Calculated properties

According to r²SCAN, BLi3N2 (space group P42/mnm, tetragonal) has a shear modulus G of 52 GPa and a modulus of elasticity of 126 GPa. According to r²SCAN, with independent particles, AlCo6Sc12 (space group Im-3, cubic) has a thin-film extinction coefficient (k) at λ = 193 nm of 1.88 and an optical constant n of the film at a wavelength of 193 nm of 1.01. According to r²SCAN+rVV10, AgBiTe2 (space group R-3m) has a volume of 29 Å³ per atom. In experiments on AgBiTe2 (P-3m1), the volume is 29.89 Å³/atom (diffraction). At the phonons alone in r²SCAN, at 300 K level, Zr5Si2As2 (space group Cmce) shows an electronic mean free path ℓ at room temperature calculated with r²SCAN of 7.9 nm. At the r²SCAN level, Tl5Pb4 (space group I4/mmm) shows a total magnetic moment per atom of 0.0 μ_B/atom. According to r²SCAN, the (111) surface of Y11Ag4In9 (space group Cmmm) has a specific surface energy of 1.2 J m-2. According to r²SCAN, the (2 1 1) surface plane of B4MoY (space group Pbam, orthorhombic) has a workfunction of 4.0 eV. At the HSE06 level, YSc2N3 (space group P-3m1) shows a HSE06 BTE lattice thermal conductivity κL in the best-conducting direction at room temperature of 16.76 W/m·K and a κL/κL,bulk for a grain size of 50 nm (HSE06, 300 K) of 55.7 %. At the r²SCAN+rVV10 level, In2GeTe (space group I-42d) shows a mass per unit volume of 5.54 g/cm^3, an energy relative to competing phases of 6 meV per atom and a crystal binding energy relative to isolated atoms of 3.18 eV atom⁻¹. According to G0W0 with spin-orbit coupling, orthorhombic LaO4Ta has a calculated bandgap of 5.4 eV. At the r²SCAN level, ordered Mg0.75Zn0.25Se (space group I-42m, tetragonal) (temperature: 300, grain: 20) shows a r2SCAN Boltzmann-transport lattice thermal conductivity κl along the best-conducting direction at room temperature of 15.06 W/m·K, a directionally averaged lattice thermal conductivity κl at room temperature for a monoisotopic composition (Peierls–Boltzmann equation, r2SCAN) of 15.76 W/m·K, a 4-phonon to total scattering rate ratio for heat-carrying modes (phonon BTE, r2SCAN, 300 K) of 14.0 %, a κ-weighted median phonon MFP (r2SCAN, BTE, 300 K) of 140.2 nm, a lattice thermal conductivity κa at room temperature from r2SCAN BTE calculations of 15.06 W/m·K and a lattice thermal cond. κ_latt ∥ b (T = 300 K, r2SCAN, Boltzmann eq.) of 15.06 W/m·K. At the r²SCAN+rVV10 level, Ba3Sn2O7 (space group I4/mmm) shows a volume of 15 Å³ per atom. According to r²SCAN, the (10-17) surface plane of ilmenite-type CuO3V (space group R-3, rhombohedral) has a specific surface energy of 0.6 J m-2. According to r²SCAN, the (110) surface of La3B2N4 (space group Immm) has a workfunction of 2.2 eV. According to r²SCAN+rVV10, As3Nb4 (space group Cmcm, orthorhombic) has a mass per unit volume of 8.15 g/cm^3, an energy relative to competing phases of 25 meV per atom, a crystal binding energy relative to isolated atoms of 5.91 eV atom⁻¹ and a density of states at the Fermi energy of 0.50 per eV per atom. According to r²SCAN+U, Ba2CuO6U (space group I4/m, tetragonal) has a maximum local magnetic moment of 0.69 Bohr magnetons, a volume magnetization μ0M of 0.00 T and an energy advantage of parallel spin alignment over the best alternative arrangement of -1 meV per magnetic atom.